| Formula | Symmetry | Case | Theory | Result | experiment |
|---|---|---|---|---|---|
| tetragonal Re₂CuAl₂ | I4/mmm | - | r²SCAN+rVV10 | ħω_p (largest principal component) 4.62 eV; plasma frequency spread Δωp (max − min) 2.72 eV | - |
| Cs3CdI5 | I4/mcm | - | r²SCAN+rVV10 | theoretical direct band gap 3.38 eV | - |
| hexagonal AlNbN₂ | P6₃/mmc | - | DFT-r2SCAN | ΔEf -1.41 eV per atom | - |
| rhombohedral Cs₂K₂BeP₂ | R3̄m | - | r²SCAN+rVV10 | volume 35.6 Å³ per atom | - |
| trigonal LiSiAsS | P3m1 | - | DFT-r2SCAN | net spin moment 0.00 μ_B/atom | - |
| LiSH | Cc | - | GW (G₀W₀@r²SCAN) | theoretical energy gap 6.30 eV | - |
| orthorhombic ordered Hf₀.₇₅Zr₀.₂₅H | Cmmm | - | DFT-r2SCAN | maximum zone-center phonon frequency without the nonanalytic correction 1353 cm⁻¹; lowest optical phonon frequency 97 cm⁻¹; H vibrational wavenumber (in phase with its own images) 1275 cm⁻¹ | - |
| orthorhombic Ba₂SnS₃F₂ | Pnma | - | DFT-r2SCAN | maximum zone-center phonon frequency without the nonanalytic correction 420 cm⁻¹; position of the strongest Raman peak between 120 and 400 cm⁻¹ 282 cm⁻¹; differential Raman cross-section per unit volume of the most intense peak between 120 and 400 cm⁻¹ 476.2 10⁻⁹ per cm and steradian; combined scattering efficiency of all Raman peaks from 120 to 400 cm⁻¹ (longitudinal optical phonons omitted) 1328.0 10⁻⁹ per cm and steradian; Raman area ratio A_peak/A_total (strongest peak within 120–400 cm⁻¹ over full spectrum) 33 % | - |
| K3PdH3 | P4/mmm | - | DD-r²SCANH with spin-orbit coupling | DD-r²SCANH Eg(min. direct) − Eg(fundamental) 0.50 eV | - |
| hexagonal LuBe₅ | P6/mmm | element: Lu | PBEsol, harmonic | lowest zone-centre optic phonon wavenumber calculated with PBEsol (negative when imaginary) 208 cm⁻¹; GGA-PBEsol frequency of the top Gamma-point phonon excluding the LO shift 654 cm⁻¹; min ωph(q) over cell-doubling q (PBEsol, < 0 if imaginary) 70 cm⁻¹; most negative imaginary-mode wavenumber calculated with the PBEsol functional (0 if none) 0 cm⁻¹; maximum phonon frequency (PBEsol) 654 cm⁻¹; PBEsol mean phonon frequency ⟨ω⟩ 408 cm⁻¹ | - |
| trigonal Ca₅MgTi₆O₁₈ | P3 | - | DD-r²SCANH | theoretical energy gap 5.13 eV | - |
| monoclinic Nd₂V₂O₄(SeO₃)₄·H₂O | C2/c | - | DFT-r2SCAN | volume 13.3 Å³ per atom | volume = 13.22 Å³/atom (293 K, diffraction) |